Within r2SCAN meta-GGA, TlF (thallium(I) fluoride) in Cmcm, no. 63 is found to have a theoretical smallest direct gap of 2.309 eV.
Within HSE06 hybrid DFT, Mg2Zn5O7 in Imm2, no. 44 (Imm2 configuration, 48% heteroatomic pairs) is found to have a theoretical smallest direct gap of 2.967 eV and an energy relative to the Imm2 order with 29% unlike pairs of -3.283 meV/atom.
C4H6O2Se2 in P-1, no. 2 was studied in RS-DDH+SOC, where its theoretical smallest direct gap equals 3.840 eV.
C20H8O2 in P21/c, no. 14 was studied in HSE06+D3, where its theoretical smallest direct gap equals 2.531 eV.
InGa5P3As3 in Pmm2, no. 25 was studied in MN12-SX, where its theoretical smallest direct gap equals 1.494 eV.
Within DD-RSH-CAM, Cd3STe2 in Imm2 (-1% biaxial strain in the (001) plane) is found to have a theoretical smallest direct gap of 1.395 eV.
Within HSE06+D3, C6H12N2PdS4 in P-1, no. 2 (-1% (100) biaxial strain) is found to have a theoretical smallest direct gap of 3.554 eV, an energy relative to the unstrained cell of 0.142 meV/atom and a mean in-plane stress, positive in tension of -0.128 GPa.
GeTiO3 in P4mm, no. 99 (P = 4 GPa) was studied in DFT-LDA, where its theoretical smallest direct gap equals 2.636 eV.
C12H4Cl4S4 in P21/c, no. 14 (P = 3 GPa) was studied in DD-RSH-CAM, where its theoretical smallest direct gap equals 4.189 eV.
Within AM05, SrAl2O4 (strontium aluminate) in P21/m, no. 11 is found to have a theoretical smallest direct gap of 4.807 eV. Experimentally, SrAl2O4 (P21) has an optical gap of 6.5 eV (onset of fundamental absorption in VUV spectra).
Within M05-2X, C14H24Sn2 in C2/m is found to have a theoretical smallest direct gap of 8.439 eV.
cubic potassium hexafluoroaluminate (starting from the Immm structure) was studied in HSE06 hybrid DFT, where its theoretical smallest direct gap equals 8.553 eV and its energy relative to the Fm-3m structure equals -0.28 meV/atom.
Within AM05, Sn3Pb3STe5 in Cm, no. 8 is found to have a theoretical smallest direct gap of 0.253 eV.
CsTlAg2Br4 in I222, no. 23 was studied in DFT-LDA, where its theoretical smallest direct gap equals 2.757 eV.
Mn2GeSe4 in I-42m was studied in HSE06 hybrid DFT, where its theoretical smallest direct gap equals 2.405 eV and its largest spin moment on one atom equals 4.335 μB.
SrZrN2 in I-42d, no. 122 (P = 6 GPa) was studied in DFT (PBEsol), where its theoretical smallest direct gap equals 2.600 eV.